Simulation summary

Na₂LiNpS₄ (space group P2/m) | r2SCAN shifted to the HSE06 gap | absorption coefficient at 589 nm from direct transitions 11 per μm
YCuOSe (space group P4/nmm) | GW (G0W0 from r2SCAN) | calculated bandgap energy 2.58 eV; vs experiment: band gap = 2.58 eV (tetragonal layered LaCuOS-type, powder, diffuse reflectance)
stannite copper zinc germanium sulfide (space group No. 121), terbium at the copper position | HSE06 hybrid DFT (remark: further charges may be stable; 4f levels left out) | ε(2+/0) − Ev 0.94 eV | Ec − ε(2+/0) 0.70 eV
film of silica(001) (P4₁2₁2) on cubic lead selenide (100) | r2SCAN+rVV10 | work per unit area to separate the interface into two free surfaces 0.37 J m-2
In0.5625Ga0.4375Sb/In0.9375Ga0.0625As0.25Sb0.75 on InP0.375Sb0.625(110) | HSE06+SOC | Ev(In₀.₅₆₂₅Ga₀.₄₃₇₅Sb) - Ev(In₀.₉₃₇₅Ga₀.₀₆₂₅As₀.₂₅Sb₀.₇₅) 0.085 eV | calculated band gap Eg of In₀.₉₃₇₅Ga₀.₀₆₂₅As₀.₂₅Sb₀.₇₅ 0.053 eV
BaCo₄B₄ (space group P4₂/n) | r2SCAN+SOC | mL(Co) with spins along the c direction 0.016 μ_B
BaMg₅Sb₄ (space group P3̄m1), p-type carriers | r2SCAN+SOC (remark: The undoped crystal's own electrons and holes change the coefficient by 10 μV/K or more up to 10¹⁸ per cm³ at 600 K and up to 10¹⁹ at 900 K, and the second set's often at heavier doping and lower temperature too. Those values, of which some even have their sign reversed, hang on the gap, and on giving electrons and holes the same relaxation time. r2SCAN usually makes a gap too narrow. HSE06 gives these bands a gap of 0.65 eV) | maximum S²σ/τ at room temperature 3.4 ×10¹⁰ W/(m K² s) | maximum S²σ/τ at 600 K 10 ×10¹⁰ W/(m K² s) | maximum S²σ/τ at 900 K 18 ×10¹⁰ W/(m K² s)
CrNiIr₂ (space group I4/mmm) | r2SCAN meta-GGA | Weiss temperature θW 358 K